{"formula": "rock-salt SrTe", "sg": "Fm-3m", "xc": "vdW-DF3-opt2", "isotropic shear modulus [GPa]": 22.4, "isotropic Young's modulus [GPa]": 55.6, "isotropic Poisson's ratio": 0.241, "elastic constant C11 [GPa]": 88.4, "elastic constant C12 [GPa]": 9.5, "elastic constant C13 [GPa]": 9.5}
{"formula": "CeRh3", "sg": "Pm-3m", "xc": "vdW-DF3-opt2", "volume [Å³/atom]": 16, "observed": "volume 16.28 Å³/atom (diffraction)"}
{"formula": "antifluorite Rb2O", "sg": "Fm-3m", "xc": "r²SCAN+D3", "lattice constant a [Å]": 6.698, "observed": "a = 6.742 Å (cubic)"}
{"formula": "half-Heusler TiNiSn", "xc": "r²SCAN0", "Debye temperature [K]": 434, "observed": "Debye temperature 417 K (calorimetric, low-temperature specific heat)"}